Ba4TiSnO8 in C2/m / PBEsol (remark: doubtful: it includes the strain energy of another functional's geometry) / heat of formation -2.74 eV per atom
PbSrZrSnO6 in P4/mmm / MACE-MPA-0 (machine-learned potential) (remark: without LO-TO splitting) / highest Γ-point phonon frequency 734 1/cm
ScAlN₂ in P3m1, No. 156 / PBEsol / cell volume per atom 12.3 Å³/atom
CsLiNiF₆ in F4̄3m, No. 216 / PBEsol / directional harmonic mean hole mass ⟨1/mh*⟩⁻¹ 3.500 mₑ
HfSn₃O₈ in Cmmm, No. 65, -0.5% biaxial strain in the (001) plane / PBE / longest Sn–X distance (X = first-shell neighbor) 2.100 Å / (001) out-of-plane strain 0.350 %
CdCoO₂ in R3̄m, No. 166 / r2SCAN (remark: doubtful: the run may have ended in a false, metastable or unconverged electronic or spin state) / average DOS within approximately ±0.2 eV of the Fermi level 0.996 states/eV per atom / average electron speed at the Fermi level 0.811 10⁵ m/s / spin polarization near the Fermi level -98.99 %
Ru₂GeSi in P4/mmm, No. 123 / WC / average DOS within approximately ±0.2 eV of the Fermi level 0.172 states/eV per atom / average electron speed at the Fermi level 8.039 10⁵ m/s
GaAs in P6₃/mmc, No. 194 / GFN1-xTB (tight binding) / modulus of rigidity (Hill average) 16.79 GPa / Young's modulus E in the Hill approximation 46.40 GPa / total energy per atom referenced to the zinc-blende (B3) structure 254.7 meV atom⁻¹ / Poisson's ratio from the Hill-averaged bulk and shear moduli 0.381 / longitudinal sound speed in the polycrystalline material 3.800 km s⁻¹ / speed of sound (shear waves, polycrystal) 1.665 km s⁻¹ [measured: GaAs (F-43m): shear modulus 47 GPa (polycrystal, 298 K), transverse speed of sound 3.35 km/s (300 K); GaAs (cubic, F-43m): longitudinal speed of sound 5.2 km/s; GaAs (sphalerite, F-43m): Poisson's ratio 0.29; GaAs (zincblende, F-43m): Young's modulus 120 GPa]
defect chalcopyrite CdGa₂Te₄ in I4̄, No. 82 / PBE / electron band mass 0.11 mₑ
monoclinic NiWO₄, spins alternating (001) planes / SCAN / calculated electronic band gap 2.31 eV [measured: NiWO4 (P2/c): optical gap 3.0 eV (from a Tauc plot that assumes an indirect gap, at room temperature, by optical absorption, on a platelet of compacted powder)]
Zn₃Pb₅O₈ in P4mm, No. 99 / MACE-MPA-0+D3(BJ) (machine-learned potential) / lowest zone-centre optic mode frequency (negative when imaginary) -134.9 1/cm
TaNbN in Cm, No. 8 / LAK (remark: doubtful: it includes the strain energy of another functional's geometry) / heat of formation -0.97 eV per atom
SnPtS4, sheet, +3% uniaxial strain along a shortest lattice vector, other dimensions held / LDA / electron band mass 0.51 mₑ
W₃TaS₅Se₃ in P3m1, No. 156, on the lattice of W3VS5Se3 / r2SCAN / average DOS within approximately ±0.4 eV of the Fermi level 0.212 states/eV per atom
Cd4SSeTe2 in Pm, +1.2% biaxial strain in the (001) plane / optB88-vdW / E_strain 1.584 meV atom⁻¹ / mean in-plane stress (negative in compression) 0.679 GPa
BSi₂N in Pmm2, No. 25 / LAK / cell volume per atom 10.9 Å³/atom